{"formula": "wurtzite GaN", "sg": "P63mc", "xc": "DFT (PBEsol)", "remark": "without LO-TO splitting", "ω_max(Γ) [1/cm]": 680, "observed": "highest zone-centre phonon = 692 cm⁻¹ (300 K, inelastic x-ray scattering)"}
{"formula": "La2Sc2AlN5 (lanthanum scandium aluminum nitride)", "sg": "R3m, no. 160", "xc": "BEEF-vdW", "ΔHf [eV per atom]": -1.26}
{"formula": "intermetallic Sc3TiAu4", "sg": "P4/mmm, no. 123", "xc": "MACE-MPA-0 (machine-learned potential)", "lowest zone-center optical phonon frequency (negative if imaginary) [1/cm]": 41.18}
{"formula": "intermetallic CoNi5", "sg": "Cmmm, no. 65", "xc": "vdW-DF2", "density of electronic states g(E) within roughly 0.2 eV on either side of the Fermi level [states/eV per atom]": 1.561, "spin polarisation of the electronic states near the Fermi level [%]": -79.46, "largest atomic spin magnetic moment [μ_B]": 1.739}
{"formula": "Ti4Bi2SbAs5", "sg": "Pm", "xc": "DFT-LDA", "atomic volume [Å³/atom]": 18.3}
{"formula": "Mg3Hg2ZnS6", "sg": "P3m1", "xc": "DFT (PBEsol)", "bulk elastic modulus [GPa]": 60}
{"formula": "Sn2GeSi5", "sg": "P-42m, no. 111", "case": "uniaxially strained by +4.5% along [110], zero transverse strain", "xc": "DFT (r2SCAN)", "average nearest-neighbor distance [Å]": 2.474, "distance from tin to the closest atom in its first coordination shell [Å]": 2.584, "longest Sn bond length in the first coordination shell [Å]": 2.614}
{"formula": "KCsH4N2", "sg": "Pm, no. 6", "xc": "DFT (r2SCAN)", "ΔHf [eV per atom]": -0.39}
{"formula": "FeNiAs (iron nickel arsenide)", "sg": "P-62m, no. 189", "xc": "DFT (PBEsol)", "remark": "not the ground state", "atomic volume [Å³/atom]": 11.9}
{"formula": "GaAl3N4 (gallium aluminum nitride)", "sg": "R-3m, no. 166", "xc": "TPSS", "theoretical minimum vertical band gap [eV]": 4.119, "observed": "Al0.75Ga0.25N (alloy, wurtzite, P63mc): band gap = 5.25 eV (film, 300 K, deep-UV photoluminescence)"}
{"formula": "Sr5Se4Te", "sg": "Immm, no. 71", "xc": "evGW@r²SCAN", "theoretical minimum vertical band gap [eV]": 3.834}
{"formula": "BaPb3O4 (barium lead oxide)", "sg": "I4mm, no. 107", "case": "uniaxially strained by +1.5% along [100]", "xc": "DFT (PBEsol)", "low-frequency dielectric constant": 18.9}
{"formula": "Sr2CdSi (strontium cadmium silicide)", "sg": "Amm2, no. 38", "xc": "HSEsol", "atomic volume [Å³/atom]": 31.2}
{"formula": "Cu3Al2GaS6", "sg": "C2/m", "xc": "DFT (PBEsol)", "remark": "doubtful", "harmonic mean of the directional hole effective masses [m_0]": 0.659}
{"formula": "ZnTiF6 (zinc titanium fluoride)", "sg": "R-3, no. 148", "xc": "HSEsol", "theoretical minimum vertical band gap [eV]": 6.447}
{"formula": "ErFe2Si2 (erbium iron silicide)", "sg": "I4/mmm, no. 139", "case": "+2% biaxial (001) strain at constant perpendicular cell length", "xc": "hybrid DFT (HSE06)", "theoretical band gap [eV]": 0.00}
{"formula": "ZnY2O4 (zinc yttrium oxide)", "sg": "Fd-3m, no. 227", "xc": "OFR2", "atomic volume [Å³/atom]": 14.0}
{"formula": "intermetallic Au2NiGa", "sg": "P4/mmm, no. 123", "xc": "PET-OMat-S (machine-learned potential)", "bulk elastic modulus [GPa]": 137}
{"formula": "Hg3Cd3S4Se2", "sg": "P3m1, no. 156", "xc": "Stillinger-Weber (force field)", "bulk elastic modulus [GPa]": 59}
{"formula": "Al2In4AsPSb4", "sg": "C2, no. 5", "xc": "DFT (r2SCAN)", "ΔHf [eV per atom]": -0.29}
{"formula": "InAl4AsSb4", "sg": "R3m", "xc": "DFT (r2SCAN)", "theoretical band gap [eV]": 0.82}
{"formula": "γ-Mg2GeO4", "case": "uniaxially strained by -3% along [001]", "xc": "PET-OMAD-S (machine-learned potential)", "remark": "without LO-TO splitting", "ω_max(Γ) [1/cm]": 751, "observed": "unstrained Mg2GeO4 (Fd-3m): highest zone-centre phonon = 777 cm⁻¹ (powder, Raman)"}
{"formula": "ScAg5Si", "sg": "P4/mmm", "case": "on the lattice of ScPt5Si", "xc": "r²SCAN+SOC", "density of electronic states g(E) within roughly 0.2 eV on either side of the Fermi level [states/eV per atom]": 0.519}
{"formula": "VF3", "sg": "Pm-3m", "xc": "r²SCAN+rVV10", "atomic volume [Å³/atom]": 14.1, "observed": "VF3 (R-3c): volume = 12.95 Å³/atom (diffraction)"}